compound, symmetry, case, experimental value, theory, remark, result
CdPb3Ga4O10, No. 1, -, -, PBEsol, -, calculated direct band gap 2.381 eV
BaTiAs2O8, No. 164, -, -, HSE06, -, formation energy from the elements -2.16 eV per atom
Sr3InO, No. 221, constrained to the Ba3InO lattice, -, PBEsol, -, electronic density of states near the Fermi level (within about 0.2 eV) 0.864 states/eV per atom
Y3ZnAl3Si2, No. 189, -, -, PBEsol, -, softest optical mode frequency at q = 0 (negative if unstable) 120.3 cm⁻¹; e-ph resistivity at 300 K (I ∥ ab) 44.38 uOhm cm; e-ph resistivity at 300 K (I ∥ c) 59.12 uOhm cm; e-ph coupling constant 0.475; conduction-electron mean free path at 300 K 5.289 nm
ZnTiN2 (zinc titanium nitride), No. 122, -, -, PBEsol, without LO-TO splitting, top zone-centre optical mode 759 cm⁻¹
Pb2Sn2TeS2Se, No. 8, -, -, LDA, doubtful: it includes the strain energy of another functional's geometry, formation energy from the elements -0.44 eV per atom
AlBNAs, No. 160, -, -, PET-OMAD-S (machine-learned potential), -, elastic stiffness coefficient c44 64.11 GPa; Poisson's ratio (Hill) 0.251; longitudinal wave velocity of the polycrystalline aggregate 7.871 km s⁻¹; polycrystalline shear wave velocity 4.538 km s⁻¹; elastic Debye temperature θD 648.9 K
NaRbSeO4, No. 82, -, -, LDA, -, calculated band-gap energy 3.82 eV
MoIn4, No. 229, -, -, WC, without LO-TO splitting, top zone-centre optical mode 240 cm⁻¹
CsAlBiH, No. 156, -, -, SG4, -, average volume per atom 29.3 Å³ per atom
NiSn, P21/m, on the lattice of CuSn, -, HSE06, -, electronic density of states near the Fermi level (within about 0.2 eV) 0.503 states/eV per atom; average electron speed at the Fermi level 7.040 10⁵ m/s
MoIrGe, No. 74, -, -, MACE-MPA-0 (machine-learned potential), -, formation energy from the elements -0.08 eV per atom
scheelite-type scandium vanadate, -, "(001) biaxial strain, ε∥ = +1.5%, ε⊥ = 0", -, MS-B86bl, -, ΔE vs. the undeformed cell 4.775 meV per atom; mean biaxial stress (tension positive) 5.573 GPa
MoSi5Ge6, No. 156, -, -, PBEsol, -, formation energy from the elements 0.26 eV per atom
BaSrHf3S8, Cm, -, -, r²SCAN, -, average volume per atom 26.5 Å³ per atom
Ga2AlN3, No. 20, -, "Ga2AlN3 (alloy, P63mc): band gap 4.09 eV (film, photoluminescence peak)", HSE06, -, calculated band-gap energy 3.84 eV
La2Rh2Ag, P2/m, +1.2% biaxial strain in the (001) plane, -, r2SCAN+SOC, -, electronic density of states near the Fermi level (within about 0.2 eV) 0.552 states/eV per atom
Ti3CuAl2, No. 123, -, -, optPBE-vdW, -, elastic stiffness coefficient c33 156.1 GPa; elastic stiffness coefficient c44 96.61 GPa; polarization-averaged intraband plasma energy 3.479 eV; ωp (basal plane) 3.715 eV; intraband plasma energy for polarisation parallel to the c axis 2.951 eV; ⟨ρλ⟩ (orientational average) 12.92 10⁻¹⁶ Ω m²
CdCrSn, No. 129, -, -, PBEsol+DMFT, -, maximum long-time d-shell magnetic moment in the paramagnetic phase 4.018 Bohr magnetons; maximum short-time (τ = 0) d-shell moment 4.155 Bohr magnetons
TiNb4, R-3m, -, -, PET-OMAD-S (machine-learned potential), without LO-TO splitting, top zone-centre optical mode 201 cm⁻¹
Cs2NaIrCl6, Fm-3m, -, -, LDA, -, calculated band-gap energy 1.27 eV
RbTlSe, No. 160, -, -, PBEsol, -, calculated direct band gap 1.704 eV
TiGeO4, No. 119, -, -, SG4, -, softest optical mode frequency at q = 0 (negative if unstable) 186.3 cm⁻¹; mean electronic dielectric constant ε∞ 5.312; n∞ (orientational average) 2.305; signed birefringence (nε − nω) 0.018
Hf2NbC2N, No. 107, -, -, PBEsol, -, bulk modulus B0 280 GPa
MgBe2SeS2, No. 9, "uniaxial [001] strain of +2.4%, laterally clamped", -, r²SCAN, -, softest optical mode frequency at q = 0 (negative if unstable) 96.63 cm⁻¹
BaPb3O4, No. 107, uniaxial strain ∥ [100]: +0.75%, -, PBEsol, -, average volume per atom 20.4 Å³ per atom
Mg2Zn2STe3, No. 25, -, -, PBEsol, -, average volume per atom 27.8 Å³ per atom
Au5ZnAl2, No. 65, -, -, rSCAN, -, electronic density of states near the Fermi level (within about 0.2 eV) 0.190 states/eV per atom
Zr5Zn, No. 123, -, -, WC, -, electronic density of states near the Fermi level (within about 0.2 eV) 1.327 states/eV per atom
TiAuGa, No. 216, -, -, WC, -, formation energy from the elements -0.43 eV per atom
β-molybdenum digermanide, No. 139, uniaxial strain ∥ [001]: +0.8%, -, SevenNet-0 (machine-learned potential), -, softest optical mode frequency at q = 0 (negative if unstable) 60.42 cm⁻¹
Na3Ag3Sb2, No. 166, uniaxial strain ∥ [0001]: +2%, -, r²SCAN, without LO-TO splitting, top zone-centre optical mode 218 cm⁻¹